YCo3AlSi [P6/mmm]
functional: PBEsol
DOS within ~0.4 eV of EF: 0.779 states/eV per atom

Ta2VC3 [Immm], under biaxial strain of -2.4% in the (100) plane
functional: PBEsol
theoretical band gap: 0.00 eV

GaBSb2 [C2/m]
functional: r²SCAN
remark: without LO-TO splitting
highest Γ-point phonon frequency: 227 cm^-1

InGaO3 [R-3]
functional: PET-OMAD-S (machine-learned potential)
atomic volume: 11.2 Å3/atom
experiment: InGaO3 (P63/mmc): volume 11.42 Å³/atom (diffraction)

BiAlO3 [R3m]
functional: PBE
calculated density: 8.170 g/cm3
mean NN distance: 1.958 Å
length of lattice vector a: 5.421 Å
c-axis length: 6.803 Å
average distance from the Al site to its 6 nearest neighbors: 1.940 Å
experiment: BiAlO3 (perovskite, R3c): density 8.201 g/cm³ (from unit-cell volume)

Ge2STe [Cm]
functional: MACE-MPA-0 (machine-learned potential)
atomic volume: 24.8 Å3/atom

ScAgBr4 [P2/m]
functional: r²SCAN+rVV10
remark: doubtful
electron band mass: 1.54 mₑ

ordered Zn0.5Cd0.5CO3 [R-3]
functional: PBEsol
theoretical smallest direct gap: 4.087 eV